Calculated properties

h-boron nitride in P6₃/mmc, hexagonal, biaxial ε_∥ = -2%, (0001) plane; GW (G0W0 from PBE); calculated E_g 5.33 eV; vs expt.: unstrained BN (hexagonal, P63/mmc): band gap 5.9 eV (direct)
HfZr2N3 in I4/mmm, on the lattice of HfTi2N3; LDA; calculated E_g 0.00 eV
Cd₇Sb in P4/mmm, tetragonal; PBE; calculated E_g 0.00 eV
bcc copper, under an applied pressure of 9 GPa; rSCAN; calculated E_g 0.00 eV; vs expt.: Cu (Fm-3m) at ambient pressure: band gap 0 eV (a metal, no gap)
BaGa2HfO6 in I-42m; SCAN; calculated E_g 3.29 eV
CoMnS₄V in Imma, orthorhombic; PBE; calculated E_g 0.00 eV
8H-zinc(II) sulfide, biaxial ε_∥ = -3%, (0001) plane; LDA; calculated E_g 2.39 eV; vs expt.: unstrained ZnS (8H, P63mc): band gap 3.83 eV
HfSSe in P2/m, monoclinic, +2.25% biaxial (100) strain at constant perpendicular cell length; r²SCAN+rVV10; calculated E_g 0.84 eV
Hf₂S₃Se₄Sn₂Te, 2D form; PBE (remark: doubtful: the gap is so narrow that the bands may be crossed or inverted); calculated E_g 0.14 eV
Sb2O3 in P-3m1; r2SCAN; calculated E_g 0.63 eV; vs expt.: Sb2O3 (senarmontite, Fd-3m): band gap 4.2 eV
ordered Hf₀.₅Zr₀.₅O₂ in I4₁/a, tetragonal; HSE06@PBE; calculated E_g 6.31 eV
CdO₆Sn₅ in Cm, monoclinic, uniaxial strain ε = -1.5% along [100]; HSE06+D3(BJ); calculated E_g 1.10 eV
Mo₂O₁₁V₂ in R-3m, rhombohedral; HSEsol; calculated E_g 1.68 eV
Mg6ZnS7 in R-3m, +1.5% uniaxial strain along [0001], other dimensions held; PBE; calculated E_g 1.78 eV
MgSiP2 in Pna21, on the lattice of MgSiAs2; HSE06@PBE; calculated E_g 2.50 eV; vs expt.: unstrained MgSiP2 (I-42d): band gap 2.2 eV
ordered Mg₀.₇₅Cd₀.₂₅F₂ in Cmmm, orthorhombic, uniaxial strain ε = +4.5% along [100]; PBE+D4; calculated E_g 4.94 eV
cadmium telluride (CdTe); HSE06@PBE; calculated E_g 1.37 eV; vs expt.: band gap 1.5 eV (zinc blende)
iron monotelluride (FeTe) in Cmme, orthorhombic, biaxial ε_∥ = +2.4%, (001) plane; rev-vdW-DF2; calculated E_g 0.00 eV
NaLi2F3 in Immm; GW (G0W0 from PBE); calculated E_g 11.85 eV
TlI in F-43m; GW (G0W0 from PBE); calculated E_g 4.24 eV; vs expt.: TlI (Cmcm): band gap 2.8 eV
tungstic oxide (WO₃) in Cmcm, orthorhombic; PBEsol; calculated E_g 1.31 eV; vs expt.: WO3 (P21/c): band gap 2.7 eV (n-type)
B₅GaN₃P₃ in P3m1, trigonal, under an applied pressure of 4.5 GPa; GFN1-xTB (tight binding); calculated E_g 0.00 eV
CuFeO₁₂V₄ in P-1, triclinic; LDA (remark: doubtful: the gap is so narrow that the bands may be crossed or inverted); calculated E_g 0.04 eV
WMoS4 in P-6m2, +1% uniaxial strain along [0001]; HSE06@PBE; calculated E_g 1.47 eV; vs expt.: unstrained WMoS4 (alloy, P63/mmc): band gap 1.4 eV (photoluminescence at ambient conditions)
aluminum nitride (AlN), sheared by +2.25% between the [1-100] and [0001] axes; WC; calculated E_g 4.16 eV; vs expt.: unstrained AlN (wurtzite, P63mc): band gap 6.2 eV (298 K)
Pt₂Se₆Sn in P-3m1, trigonal, biaxial ε_∥ = +3%, (0001) plane; rev-vdW-DF2; calculated E_g 0.00 eV
C₃NTi₄ in R-3m, rhombohedral, -2.25% biaxial (0001) strain at constant perpendicular cell length; WC; calculated E_g 0.00 eV
LiYZr2O6 in Amm2; PBE; calculated E_g 3.51 eV
ordered Sn₀.₅Si₀.₅O₂ in Cmmm, orthorhombic, biaxial ε_∥ = +1.5%, (001) plane; GW (G0W0 from PBE); calculated E_g 3.85 eV
Al₃As₂P in I-4m2, tetragonal, +3.6% strain along the [001] axis, no transverse cell relaxation; HSE06@PBE; calculated E_g 2.07 eV
WS2, sheet, +1.5% biaxial strain in its plane; PBE; calculated E_g 1.48 eV
CdHg₃SeTe₄Zn in Cm, monoclinic, biaxial ε_∥ = +2.4%, (010) plane; HSE06; calculated E_g 0.16 eV